Calculated properties

Q: What does DFT-PBE give for intermetallic AuCuSn2 [P-3m1, #164] (remark: without LO-TO splitting)?
A: The top zone-centre optical mode is 191 cm^-1.

Task: estimate the DFT (LDA) result for wurtzite ZnS [P63mc] (remark: without LO-TO splitting).
Answer: top zone-centre optical mode 351 cm^-1
In experiments on ZnS (F-43m), the highest zone-centre phonon is 277.5 cm⁻¹ (16 K, Raman scattering).